{"compound": "rhombohedral PbGeCSi", "space_group": "R3m", "system": "(11-20) surface, 3.8 Å thick film", "method": "PBEsol", "ionization potential [eV]": 4.84}
{"compound": "SrF2", "space_group": "Pnma", "system": "(001) surface, 14.8 Å film", "method": "PBE0@PBE", "ionization potential [eV]": 9.39, "measured": "SrF2 (Fm-3m): ionisation energy = 10.96 eV (printed as work function, counted from valence band top)"}
{"compound": "trigonal SrGaSiH", "space_group": "P3m1", "system": "(11-20) surface, 8.4 Å thick film", "method": "rSCAN", "ionization potential [eV]": 4.09}
{"compound": "trigonal InGa2As2Sb", "space_group": "P3m1", "system": "(11-20) surface, 8.4 Å thick film", "method": "PBEsol", "ionization potential [eV]": 4.80}
{"compound": "monoclinic Sc4O3Se2S", "space_group": "C2", "system": "(100) surface, 8.8 Å thick film", "method": "LDA", "remark": "doubtful: the cells may differ in a second way, such as a distortion that only some of them made, so their differences needn't come from the stated change", "ionization potential [eV]": 5.98}
{"compound": "3R-WS2", "space_group": "R3m", "system": "sheet, 2 layers", "method": "HSE06@PBE", "remark": "doubtful", "ionization potential [eV]": 5.53, "measured": "WS2 (R3m): ionisation energy = 5.74 eV (film, 1 layer)"}
{"compound": "orthorhombic Ta2O5 (tantala)", "space_group": "Pmmn", "system": "(010) surface, 13.0 Å thick film", "method": "rev-vdW-DF2", "ionization potential [eV]": 5.80}
{"compound": "SnSi3", "space_group": "Pmn21", "system": "(100) surface, 8.1 Å film, hydrogen-capped", "method": "HSE06@PBE", "ionization potential [eV]": 5.01}